{"formula": "ordered Hf0.5Zr0.5Mo2", "sg": "F-43m", "xc": "GGA-PBE", "volume [Å³ per atom]": 18.2}
{"formula": "FeLaPtSi2", "sg": "I-4m2", "xc": "MACE-MPA-0 (machine-learned potential)", "volume [Å³ per atom]": 17.4}
{"formula": "Si4TaTi", "sg": "P21/m", "xc": "PET-MAD-S 1.6 (machine-learned potential)", "volume [Å³ per atom]": 14.3}
{"formula": "BaZnOS (barium zinc oxysulfide)", "sg": "Cmcm", "expt.": "volume = 19.47 Å³/atom (240 K, diffraction)", "xc": "LDA", "volume [Å³ per atom]": 18.6}
{"formula": "BCa2Si3", "sg": "R32", "xc": "GGA-PBE", "volume [Å³ per atom]": 18.8}
{"formula": "O6PbSrTi2", "sg": "P4/mmm", "xc": "SevenNet-l3i5 (machine-learned potential)", "volume [Å³ per atom]": 12.4}
{"formula": "Y4MgZnS8", "sg": "F-43m", "xc": "PET-OMat-S+D3(BJ) (machine-learned potential)", "volume [Å³ per atom]": 23.6}
{"formula": "cubic rubidium hexaiodostannate", "expt.": "volume = 43.36 Å³/atom (diffraction)", "xc": "LDA", "volume [Å³ per atom]": 38.0}
{"formula": "AlIn2P3", "sg": "P1", "xc": "GGA-PBEsol", "volume [Å³ per atom]": 23.6}
{"formula": "Ge2Si4Ta3", "sg": "C222", "xc": "GGA-PBE", "volume [Å³ per atom]": 15.2}
{"formula": "RuCuAl4", "sg": "I422", "xc": "MACE-MPA-0 (machine-learned potential)", "volume [Å³ per atom]": 15.4}
{"formula": "Hf2MgO5", "sg": "Cmcm", "xc": "GGA-PBEsol", "volume [Å³ per atom]": 13.1}
{"formula": "rock-salt zirconium nitride", "expt.": "volume = 11.99 Å³/atom (diffraction)", "xc": "LDA", "volume [Å³ per atom]": 11.6}
{"formula": "Pt2SSe3", "sg": "Pm", "xc": "rev-vdW-DF2", "volume [Å³ per atom]": 20.0}
{"formula": "O6Pb2SnZr", "sg": "Pmm2", "xc": "GGA-PBE", "volume [Å³ per atom]": 14.8}
{"formula": "AsCd2PSe6", "sg": "R3", "xc": "rVV10", "volume [Å³ per atom]": 26.0}
{"formula": "ordered Ta0.25Nb0.75C", "sg": "Pm-3m", "xc": "GGA-PBE", "volume [Å³ per atom]": 11.3}
{"formula": "ordered Sn0.5Ge0.5Se", "sg": "Cm", "xc": "GGA-PBEsol", "volume [Å³ per atom]": 24.0}
{"formula": "PbSb2O6-type strontium metaantimonate", "expt.": "volume = 14.35 Å³/atom (294 K, diffraction)", "xc": "MACE-MPA-0 (machine-learned potential)", "volume [Å³ per atom]": 15.0}
{"formula": "Mo2S8VW", "sg": "Cm", "xc": "PBE+D3(BJ)", "volume [Å³ per atom]": 17.0}
{"formula": "ordered GaSb0.6P0.2As0.2", "sg": "P1", "xc": "PET-OMat-S+D3(BJ) (machine-learned potential)", "volume [Å³ per atom]": 25.6}
{"formula": "CN5Ta6", "sg": "Amm2", "xc": "GGA-PBE", "volume [Å³ per atom]": 11.6}
{"formula": "SSe5Sn2V", "sg": "Cm", "xc": "r²SCAN+rVV10", "volume [Å³ per atom]": 24.4}
{"formula": "Al3AsP2", "sg": "P3m1", "xc": "MACE-MPA-0 (machine-learned potential)", "volume [Å³ per atom]": 21.5}